According to r2SCAN, YZrGa3 in Immm has a maximum phonon frequency ω_max at the Gamma point (no NAC) of 241 cm⁻¹, a lowest optic-mode frequency ω_opt,min of 69 cm⁻¹ and a frequency of Y vibrating in phase with its periodic images of 134.6 cm⁻¹.
According to r2SCAN+U, NH4Cu(HSeO3)2Cl in Pnma has a maximum phonon frequency ω_max at the Gamma point (no NAC) of 3410 cm⁻¹.
According to r2SCAN, W2AlB2 in Cmmm has a maximum phonon frequency ω_max at the Gamma point (no NAC) of 734 cm⁻¹, a lowest optic-mode frequency ω_opt,min of 160 cm⁻¹ and a root-mean-square vibrational frequency of 406 cm⁻¹.
At the r2SCAN level, delafossite YCuO2 in R-3m shows a maximum phonon frequency ω_max at the Gamma point (no NAC) of 677 cm⁻¹, a Raman shift of the strongest line from 120 to 400 cm⁻¹ of 372 cm⁻¹, a Raman scattering efficiency of the strongest peak in the 120–400 cm⁻¹ range of 82.9 10⁻⁹ per cm and steradian, an area of the most intense Raman band in the 120–400 cm⁻¹ range as a percentage of the full-spectrum area of 72 % and a total Raman efficiency S_tot in the 120–400 cm⁻¹ window without LO lines of 82.9 10⁻⁹ per cm and steradian.
According to r2SCAN, MgSiO3 in Pbca has a maximum phonon frequency ω_max at the Gamma point (no NAC) of 1151 cm⁻¹, a strongest IR line intensity at 770–1250 cm⁻¹ normalized to the sum over the entire spectrum of 13 %, an IR intensity of the strongest mode between 770 and 1250 cm⁻¹ of 442 km/mol per formula unit, a total IR intensity per unit volume between 770 and 1250 cm⁻¹ of 34.20 km/mol per Å³ and a wavenumber of the most intense infrared band in the 770–1250 cm⁻¹ region of 935 cm⁻¹. As measured, it has a highest zone-centre phonon of 1152 cm⁻¹ (60 K, polarised infrared reflectance).
According to r2SCAN+U, YCrO3 in Pnma has a maximum phonon frequency ω_max at the Gamma point (no NAC) of 704 cm⁻¹, an IR intensity ratio I_max/ΣI of 14 %, an IR intensity of the strongest mode of 661 km/mol per formula unit and a ΣI_IR/V (all modes) of 83.61 km/mol per Å³.
At the r2SCAN level, Mn2CrI4Br2 in C2/m shows a maximum phonon frequency ω_max at the Gamma point (no NAC) of 232 cm⁻¹, an IR intensity ratio I_max/ΣI of 34 %, an IR intensity of the strongest mode of 349 km/mol per formula unit and a ΣI_IR/V (all modes) of 3.41 km/mol per Å³.
At the r2SCAN level, Ti2Ni3P3 in Pnma shows a maximum phonon frequency ω_max at the Gamma point (no NAC) of 471 cm⁻¹, a lowest optic-mode frequency ω_opt,min of 91 cm⁻¹ and a root-mean-square vibrational frequency of 274.2 cm⁻¹.
At the r2SCAN level, pyrochlore Tm2Mn2O7 shows a maximum phonon frequency ω_max at the Gamma point (no NAC) of 737 cm⁻¹. Experimentally, it has a highest zone-centre phonon of 597 cm⁻¹ (powder, Raman).
According to r2SCAN, YGa3 in P63/mmc has a maximum phonon frequency ω_max at the Gamma point (no NAC) of 216 cm⁻¹, a lowest optic-mode frequency ω_opt,min of 94 cm⁻¹ and a frequency of Y vibrating in phase with its periodic images of 142.8 cm⁻¹.
According to r2SCAN, La3YTi4O14 in R-3m has a maximum phonon frequency ω_max at the Gamma point (no NAC) of 735 cm⁻¹.
According to r2SCAN, Ba3Ti3O6(BO3)2 in P-62m has a maximum phonon frequency ω_max at the Gamma point (no NAC) of 1326 cm⁻¹.
According to r2SCAN, Ag2AsSe3 in P-1 has a maximum phonon frequency ω_max at the Gamma point (no NAC) of 263 cm⁻¹.
According to r2SCAN, LaNi5Ge2 in Immm has a maximum phonon frequency ω_max at the Gamma point (no NAC) of 323 cm⁻¹, a lowest optic-mode frequency ω_opt,min of 84 cm⁻¹ and a frequency of La vibrating in phase with its periodic images of 112.6 cm⁻¹.
According to r2SCAN+U, Cu5V2O10 in P-1 has a maximum phonon frequency ω_max at the Gamma point (no NAC) of 869 cm⁻¹, an IR intensity ratio I_max/ΣI of 22 %, an IR intensity of the strongest mode of 3078 km/mol per formula unit, a ΣI_IR/V (all modes) of 69.55 km/mol per Å³ and a frequency of the most intense IR-active mode of 703 cm⁻¹.
At the r2SCAN+rVV10 level, AcGaN in P4/nmm shows a maximum phonon frequency ω_max at the Gamma point (no NAC) of 469 cm⁻¹.
At the r2SCAN level, Ba2Au5Zn3 in Ibam shows a maximum phonon frequency ω_max at the Gamma point (no NAC) of 167 cm⁻¹, a lowest optic-mode frequency ω_opt,min of 16 cm⁻¹ and a frequency of Ba vibrating in phase with its periodic images of 82.9 cm⁻¹.
According to r2SCAN, ZrSi2O6 in C2/c has a maximum phonon frequency ω_max at the Gamma point (no NAC) of 1109 cm⁻¹, a strongest IR line intensity at 770–1250 cm⁻¹ normalized to the sum over the entire spectrum of 20 %, an IR intensity of the strongest mode between 770 and 1250 cm⁻¹ of 1843 km/mol per formula unit and a total IR intensity per unit volume between 770 and 1250 cm⁻¹ of 48.64 km/mol per Å³.
At the r2SCAN level, SmMoO4F in P21/c shows a maximum phonon frequency ω_max at the Gamma point (no NAC) of 989 cm⁻¹, a Raman scattering efficiency of the strongest peak in the 120–400 cm⁻¹ range of 36.8 10⁻⁹ per cm and steradian, an area of the most intense Raman band in the 120–400 cm⁻¹ range as a percentage of the full-spectrum area of 4 % and a total Raman efficiency S_tot in the 120–400 cm⁻¹ window without LO lines of 330.4 10⁻⁹ per cm and steradian.
According to r2SCAN+U, BaNiF4 in Cmc2_1 has a maximum phonon frequency ω_max at the Gamma point (no NAC) of 503 cm⁻¹, an IR intensity ratio I_max/ΣI of 23 %, an IR intensity of the strongest mode of 301 km/mol per formula unit, a ΣI_IR/V (all modes) of 14.85 km/mol per Å³ and a frequency of the most intense IR-active mode of 230 cm⁻¹.
According to r2SCAN+U, K4CuTeO6 in P-1 has a maximum phonon frequency ω_max at the Gamma point (no NAC) of 636 cm⁻¹, an IR intensity ratio I_max/ΣI of 15 %, an IR intensity of the strongest mode of 763 km/mol per formula unit and a ΣI_IR/V (all modes) of 28.69 km/mol per Å³.